Computed values

formula; space group; case; method; remark; result; lab value
LaOSr; C2/m; -; r2SCAN+rVV10; the magnetic order is undecided; "highest magnetic moment on any atom 0.09 μB; μ0M 0.00 T; absolute spin polarisation at the Fermi level 46 %"; -
(201) Cl₂InTl surface; P4mm; -; r2SCAN+rVV10; -; surface energy σ 0.29 J/m2; -
(010) Al₃GaTe₆ surface; P1; -; r2SCAN+rVV10; may be polar; surface energy σ 0.50 J/m2; -
AlMoS3; R-3; -; r2SCAN meta-GGA; -; average volume per atom 21.1 A^3/atom; -
BrSb₅Sr₈; I4̄; -; r2SCAN+rVV10; -; "modulus of elasticity in shear 21 GPa; elastic modulus 51 GPa"; -
AsCu₃S₄; P4̄3m; -; r2SCAN meta-GGA; -; average volume per atom 18.2 A^3/atom; AsCu3S4 (Pmn21): volume = 18.37 Å³/atom (diffraction)
BiF₃In₂O₃; P2₁/c; -; r2SCAN meta-GGA; -; ε∞ (r2SCAN) 3.90; -
CHfNZr; R3m; dilute Cu impurity; r2SCAN meta-GGA; -; "Cu solution energy E_sol 2.11 eV; Cu dissolution enthalpy under solute-saturated conditions 2.11 eV; Cu solute misfit volume ΔV -0.5 Å³; change in heat of solution ΔH_sol on going from the elemental reference to saturation 0.00 eV"; -